| Compound | Space group | Case | expt. | Functional | Remark | Result |
|---|---|---|---|---|---|---|
| Mn3Ni | I4/mmm | (100) surface, 3.5 Å film | - | PBEsol | - | magnetic moment 3.14 μB per atom |
| MgCd4S3Te2 | I-4m2 | (100) surface, 6.5 Å film | - | r2SCAN+D3(BJ)-ATM | - | surface energy 0.50 J/m² |
| Mg2MnSe3 | Imm2 | - | - | PET-OMat-S+D3(BJ) (machine-learned potential) | not the ground state | bulk modulus 51 GPa |
| tetragonal Al₂Rh₂Ca (100) | P4/mbm | 11.1-Å-thick slab | - | PBEsol | - | surface energy 1.92 J/m² |
| rhombohedral Sn₂Ni₃ (101̄1) | R3̄m | 8.8-Å-thick slab | - | HSE06 | - | density of states within about 0.2 eV of the Fermi level 0.449 states/eV per atom |
| monoclinic GaIn₂P₂As | Pm | neutral phosphorus-site vacancy (site 2 of 4), periodic cell with 24 atoms | - | r2SCAN | - | mean outward shift of the defect site's first shell of neighbours -0.036 Å; largest shift of a host atom 0.479 Å |
| TiMo2 | P-3m1 | - | - | r2SCAN | - | density of states within about 0.2 eV of the Fermi level 1.001 states/eV per atom; mean Fermi velocity 4.068 10⁵ m/s |
| tetragonal ZnRuSc₄ (101) | P4/mmm | 12.4-Å-thick slab | - | PBEsol | - | work function 3.04 eV |
| BaC2 | C2/c | (010) surface, 4.7 Å film | - | optB88-vdW | - | electron affinity 1.76 eV |
| monoclinic Zn₈S₅Te₃ | Cm | - | - | MS-B86bl | - | theoretical widest gap near the Fermi level 1.089 eV; theoretical gap between filled and empty levels 1.089 eV |
| tetragonal Hf₂Ge (101) | I4/mcm | 10.2-Å-thick slab | - | HSE03 | - | work function 3.51 eV |
| LiScI4 | C2/m | - | - | r2SCAN+D3(BJ) | - | theoretical widest gap near the Fermi level 1.831 eV; theoretical gap between filled and empty levels 1.831 eV |
| orthorhombic PbSr₂Ba₂Te₅ | Amm2 | - | - | HSE12s | - | theoretical band gap 1.84 eV |
| rhombohedral Al₂La₂Se (112̄0) | R3̄m | 8.7-Å-thick slab | - | HSE06 | doubtful: it includes the strain energy of another functional's geometry | surface energy 1.16 J/m² |
| orthorhombic Mo₁₁V (001) | Immm | 13.2-Å-thick slab | - | HSE06 | - | density of states within about 0.2 eV of the Fermi level 0.509 states/eV per atom |
| monoclinic Mo₂Se₃Te | Pm | 2D sheet, 1 monolayer | - | HSE06+D3(BJ) | doubtful | ionization energy 5.47 eV |
| orthorhombic SnZnAgZr | Pmmm | hafnium incorporated on the zirconium sublattice, sublattice concentration 1/8 | - | r2SCAN | - | density of states within about 0.4 eV of the Fermi level 0.334 states/eV per atom |
| ZrGeO4 | P21/c | (010) surface, 9.3 Å film | - | HSE06 | - | theoretical smallest direct gap 4.636 eV |
| orthorhombic AlY₂ (001) | Pnma | 18.7-Å-thick slab | - | r2SCAN | - | density of states within about 0.2 eV of the Fermi level 0.919 states/eV per atom |
| monoclinic Pd₈Pt₂Rh (001) | C2/m | 17.7-Å-thick slab | - | HSE06 | - | density of states within about 0.2 eV of the Fermi level 1.112 states/eV per atom |
| rhombohedral AgCo₇Ta₄ | R3̄m | neutral cobalt-site vacancy (next to 6 Co), periodic cell with 36 atoms | - | r2SCAN | doubtful: two programs disagree under PBEsol | net spin moment of the cell 36.47 μB |
| monoclinic AlGa₂In₃N₃As₃ | Cm | - | - | r2SCAN | - | density 5.751 g/cm³; mean distance to the nearest neighbour 2.139 Å; lattice constant a 6.452 Å; lattice constant b 11.20 Å; lattice constant c 6.215 Å; β of the conventional cell 90.21 ° |
| rhombohedral SnGe₉Si₆ | R3m | neutral germanium-site vacancy (site 5 of 9), 48-atom supercell, elemental reference states | - | vdW-DF2 | doubtful: it includes the strain energy of another functional's geometry | formation energy 1.03 eV |
| monoclinic Bi₂ZnO₄ (010) | C2/m | 6.8-Å-thick slab | - | SevenNet-l3i5 (machine-learned potential) | - | surface energy 0.47 J/m² |
| Pt₄Ti | - | thin film exposing the (001) face, roughly 14 angstroms thick, using the ordered phase's crystallographic axes | - | PBEsol | - | lattice constant a 3.961 Å; lattice constant b 5.451 Å; mean distance to the nearest neighbour 2.659 Å; height between the outermost atoms 12.32 Å |
| monoclinic Zr₇C₃N₄ | Cm | neutral zirconium-site vacancy (site 1 of 7), 42-atom supercell, elemental reference states | - | PET-OMat-S (machine-learned potential) | - | formation energy 5.63 eV |
| chalcopyrite zinc tin arsenide | - | iron incorporated on the tin sublattice, sublattice concentration 1/10 | undoped ZnSnAs2 (I-42d): band gap = 0.7 eV (polycrystal, thermal gap from Arrhenius slope of high-temperature conductivity) | r2SCAN | - | theoretical widest gap near the Fermi level 0.247 eV; theoretical gap between filled and empty levels 0.000 eV |
| CaZnPtGe2 | I-4m2 | (100) surface, 8.3 Å film | - | PBEsol | - | surface energy 0.99 J/m² |
| monoclinic Mo₄V | C2/m | - | - | r2SCAN | - | density of states within about 0.2 eV of the Fermi level 0.502 states/eV per atom |
| orthorhombic lead(IV) sulfide (010) | Pnnm | 10.5-Å-thick slab | - | mTASK | - | electron affinity 2.39 eV |
| tetragonal PtIrSc₂ (110) | P4/mmm | 9.1-Å-thick slab | - | LDA | - | work function 3.86 eV |
| Sc6InAlN8 | P-42m | - | - | PBE0-1/3 | - | theoretical widest gap near the Fermi level 4.753 eV; theoretical gap between filled and empty levels 4.753 eV |